Within r2SCAN, ScPtAu8 [P4/m] is found to have a volume of 17.4 Å³ per atom.
Sr2CuAsTe [P63/mmc] was studied in r2SCAN+rVV10, where its volume equals 27.4 Å³ per atom.
BiCuOS [P4/nmm] was studied in r2SCAN+D4, where its volume equals 15.8 Å³ per atom.
Within r2SCAN, ZrNbSi [Pnma] is found to have a volume of 18.1 Å³ per atom.
Within r2SCAN+rVV10, Cs2AgBiBr6 [Fm-3m] is found to have a volume of 35.5 Å³ per atom.
Within HSE06, TlAgV2O7 [C2] is found to have a volume of 14.7 Å³ per atom.
BiCuO2 [P21/m] was studied in HSE06, where its volume equals 16.9 Å³ per atom.
In2TeS2 [R-3m] was studied in r2SCAN, where its volume equals 26.1 Å³ per atom.
Ag4InNbS6 [P3] was studied in r2SCAN, where its volume equals 21.1 Å³ per atom.
Within r2SCAN, Ca8As2S5 [Cmc21] is found to have a volume of 25.0 Å³ per atom.
Within r2SCAN, Ca3Si8H [R-3m] is found to have a volume of 20.4 Å³ per atom.
MgV2O6 [Pbcn] was studied in r2SCAN+U, where its volume equals 13.3 Å³ per atom. As measured, MgV2O6 (C2/m) has a volume of 11.28 Å³/atom (diffraction).